First-principles data

In experiments on Al (Fm-3m), the volume is 16.60 Å³/atom (diffraction). At the PBE level, Al shows a cell volume per atom of 17 Å^3/atom.
According to PBEsol, rhombohedral InAlAsBi (space group R3m) has a formation enthalpy of -0.1 eV/atom.
According to HSE06@PBE, trigonal Cd₃Be₃SSe₅ (space group P3m1) (ε_biax = -4.5% in the (0001) plane, all other strains zero) has a computed direct gap E_g,dir of 1.452 eV.
According to PET-OMat-S (machine-learned potential), rhombohedral Li₄NiHg₂Sn (space group R3m) (uniaxial [0001] strain of +1.6%) has a cell volume per atom of 17 Å^3/atom.
According to PET-OMat-S+D3(BJ) (machine-learned potential), cubic Sn₃N₄ (space group I4̄3d) has a cell volume per atom of 15 Å^3/atom.
At the SevenNet-0 (machine-learned potential) level, monoclinic LiNbO₂S (space group Cc) (ε_biax = +2.25% in the (001) plane) shows a strain energy of 3.915 meV per atom and a half-trace of the in-plane stress tensor (compression negative) of 1.897 GPa.
According to rSCAN, monoclinic SiC (space group Cm) has an average DOS within approximately ±0.2 eV of the Fermi level of 0.146 states/eV per atom.
At the r2SCAN level, orthorhombic Cd₂SbVO₆ (space group Cmc2₁) shows a magnetic moment of 0.0 Bohr magnetons per atom.
At the PBE level, rhombohedral ordered KCl₀.₅Br₀.₅ (space group R3̄m) (ε_biax = +0.75% in the (0001) plane) shows a computed direct gap E_g,dir of 4.699 eV.
At the PBEsol level, tetragonal HfVCd (space group I4mm) shows a formation enthalpy of 0.2 eV/atom.
At the rSCAN level, SnReSe4 (space group P2/m) (remark: doubtful: it includes the strain energy of another functional's geometry) shows a formation enthalpy of -0.2 eV/atom.
According to MACE-MPA-0 (machine-learned potential), monoclinic Au₂GeO₂ (space group C2/c) has a bulk modulus K of 56 GPa.
At the PBE+D3(BJ) level, trigonal ordered InTe₀.₂₅Se₀.₂₅S₀.₅ (space group P3m1) shows a bulk modulus K of 27 GPa.
At the LDA level, rhombohedral ordered Ba₀.₅Ca₀.₅FCl (space group R3̄m) (P = 2 GPa) shows a CBM effective mass of 0.86 m_0.
At the LDA level, hexagonal ZrVS₄ (space group P6̄m2) (ε_biax = +0.5% in the (0001) plane) shows an average DOS within approximately ±0.2 eV of the Fermi level of 0.481 states/eV per atom, a spin polarization near the Fermi level of -43.29 % and a largest atomic spin magnetic moment of 0.494 Bohr magnetons.
According to PBEsol, tetragonal SrPt₂As₂ (space group P4/nmm) (ε_biax = -2.4% in the (100) plane) has a cell volume per atom of 19 Å^3/atom.